DFT results

YScAl2O6 (space group Imm2) by DFT (LDA) (remark: doubtful: it includes the strain energy of another functional's geometry) => enthalpy of formation -3.64 eV per atom
trigonal TiNb₂O₆ (space group P-3m1, no. 164) by DFT (LDA) => density of states within about 0.2 eV of the Fermi energy 0.724 states/eV per atom, spin polarization near EF 65.44 %, largest local spin magnetic moment μ_spin 0.524 Bohr magnetons
6H-CdI₂ (space group P-3m1, no. 164) by PBE+D3(BJ) => lowest zone-center optical phonon frequency (negative if imaginary) 13.32 cm^-1
rhombohedral PbGePBi (space group R3m, no. 160), fixed PbSnPBi cell by DFT-r2SCAN => density of states within about 0.2 eV of the Fermi energy 0.365 states/eV per atom, mean Fermi velocity ⟨vF⟩ 7.233 10⁵ m/s
SnSi4Ge5 (space group R3m), -3% biaxial strain in the (0001) plane, other dimensions held by DFT (LDA) => computed Eg 0.00 eV
trigonal Co₇Rh₃ (space group P3m1, no. 156) by DFT-PBEsol => computed Eg 0.00 eV
trigonal Sn₃Si (space group P3m1, no. 156), uniaxially strained by -2.25% along [0001], zero transverse strain by DFT-PBE => computed Eg 0.00 eV
Ni3AgCu2Sn2 (space group Pmm2) by PET-OMat-S (machine-learned potential) (remark: without LO-TO splitting) => highest-frequency Γ mode without LO–TO splitting 227 cm^-1
trigonal ZrSe₂ (space group P-3m1, no. 164), uniaxially strained by -4.5% along [11-20], zero transverse strain by GFN1-xTB (tight binding) (remark: doubtful: it relaxed to a cell whose proportions differ from the given one's by over 8%) => E_strained − E_unstrained 14.87 meV atom⁻¹, tension-positive uniaxial stress -4.497 GPa
monoclinic SbIn (space group C2/m, no. 12) by DFT-PBEsol => density of states within about 0.2 eV of the Fermi energy 0.518 states/eV per atom, mean Fermi velocity ⟨vF⟩ 11.76 10⁵ m/s
In2Ga3AlN6 (space group Cm) by SevenNet-l3i5 (machine-learned potential) => volume per atom 12.9 Å^3/atom
monoclinic TiHfMg₄O₈ (space group C2/m, no. 12) by MACE-MPA-0 (machine-learned potential) (remark: without LO-TO splitting) => highest-frequency Γ mode without LO–TO splitting 672 cm^-1
rhombohedral Sb, at 4 gigapascals by DFT-PBE (remark: without LO-TO splitting) => highest-frequency Γ mode without LO–TO splitting 133 cm^-1 [lab value: Sb (R-3m) at ambient pressure: highest zone-centre phonon = 150.8 cm⁻¹ (single crystal, 290 K, femtosecond pump-probe reflectivity)]
delta-MoN (space group P6₃mc, no. 186) by DFT-r2SCAN => volume per atom 10.1 Å^3/atom [lab value: volume = 10.01 Å³/atom (diffraction)]
rhombohedral TiZrN₂ (space group R-3m, no. 166), fixed ZrMoN₂ cell by DFT-PBEsol => average nearest-neighbour interatomic distance 2.189 Å, average distance from the Ti site to its 6 nearest neighbors 2.167 Å
monoclinic Ga₃In₃NAs₅ (space group Pm, no. 6), uniaxially strained by -0.8% along [001] by DFT (LDA) => computed Eg 0.00 eV